First-principles data

| formula | symmetry | case | method | average volume per atom [Å^3/atom] | expt. |
|---|---|---|---|---|---|
| orthorhombic MnFe2Co intermetallic | Immm | - | MACE-MPA-0 (machine-learned potential) | 11.6 | - |
| rhombohedral GeSi5C5Sn | R3 | (0001)-plane biaxial strain: -2% | PBEsol | 12.4 | - |
| Ga4Se3S | P3m1 | - | SevenNet-l3i5+D3(BJ) (machine-learned potential) | 23.9 | - |
| orthorhombic PtNiAl2 intermetallic | Pmn2_1 | (100)-plane biaxial strain: -1% | PBE | 13.9 | - |
| Ge2Sn | I4/mmm | - | optB88-vdW | 24.2 | - |
| monoclinic WTiV2O8 (tungsten titanium vanadium oxide) | C2/m | ε_[100] = +4.5%, uniaxial | PBE | 10.8 | - |
| rock-salt AlSb | Fm-3m | - | r²SCAN | 23.5 | AlSb (F-43m): volume 28.86 Å³/atom (diffraction) |
| orthorhombic Zr3S4 (zirconium sulfide) | Cmmm | (100)-plane biaxial strain: -1.5% | GFN1-xTB (tight binding) | 21.5 | - |
| tetragonal SrTiO3 (STO) | P4mm | - | AM05 | 11.9 | SrTiO3 (Pm-3m): volume 11.91 Å³/atom (diffraction) |
| monoclinic GaNbO4 (gallium niobate) | P2_1/c | - | r²SCAN | 10.0 | GaNbO4 (C2): volume 12.59 Å³/atom (diffraction) |
| triclinic In8GeSiO16 | P-1 | - | MACE-MPA-0+D3(BJ) (machine-learned potential) | 13.4 | - |
| orthorhombic Cd3Mg4O7 (cadmium magnesium oxide) | Imm2 | ε_[010] = -1%, uniaxial | PBEsol | 13.6 | - |
| chalcopyrite silver thiogallate | - | - | CHGNet 0.3.0 (machine-learned potential) | 22.0 | volume 21.15 Å³/atom (diffraction) |
| YTaIBr7 | P1 | - | SevenNet-l3i5+D3(BJ) (machine-learned potential) | 33.4 | - |
| hexagonal AlBN2 | P-6m2 | at 1 GPa | PBE+D3(BJ) | 11.8 | - |
| tetragonal Pb2HfSnO6 (lead hafnium tin oxide) | P4/mmm | - | PBEsol | 13.7 | - |
| orthorhombic Ba2OBr2 | Ibam | - | r²SCAN | 31.8 | - |
| cubic MgLu2Ga intermetallic | Fm-3m | - | PBEsol | 21.9 | - |
| rhombohedral Zn5Ge (zinc germanide) | R32 | - | PBE | 16.9 | - |
| orthorhombic WMoS3Te | Imm2 | - | MACE-MPA-0+D3(BJ) (machine-learned potential) | 19.5 | - |
| orthorhombic PdNi intermetallic | Pmmn | - | SevenNet-l3i5 (machine-learned potential) | 13.2 | - |
| tetragonal ZnSe (zinc selenide) | P4_2/mnm | - | WC | 24.3 | ZnSe (F-43m): volume 22.76 Å³/atom (diffraction) |
| monoclinic ordered Si0.125Ge0.875 | Cm | (010)-plane biaxial strain: +2% | PET-OMAD-S (machine-learned potential) | 23.0 | - |
| monoclinic Si2CGe | Cm | (010)-plane biaxial strain: -2.4% | PET-OMat-S (machine-learned potential) | 14.7 | - |
| B2 HfRu | Pm-3m | - | MACE-MPA-0 (machine-learned potential) | 17.1 | volume 16.90 Å³/atom (diffraction) |
| trigonal MgCd5Se3Te3 | P3m1 | ε_[0001] = -1%, uniaxial | PET-OMAD-S (machine-learned potential) | 30.8 | - |
| cubic Ba2SnTiO6 (barium tin titanium oxide) | Fm-3m | - | MACE-MPA-0 (machine-learned potential) | 13.8 | - |
| monoclinic ordered Mg0.5Zn0.5O | C2/m | - | PBEsol+U | 9.2 | - |
| As2S3 | C2/m | - | PBE+D3(BJ) | 20.4 | As2S3 (P21/c): volume 23.14 Å³/atom (diffraction) |
| tetragonal TiCo2Al intermetallic | P4/mmm | (001)-plane biaxial strain: +2% | SevenNet-l3i5 (machine-learned potential) | 12.6 | - |
| LiCNi3 | Pm-3m | - | LDA | 9.9 | - |
| orthorhombic HFeO2 | Pmn2_1 | - | SevenNet-l3i5 (machine-learned potential) | 8.6 | HFeO2 (Cmc21): volume 9.31 Å³/atom (diffraction) |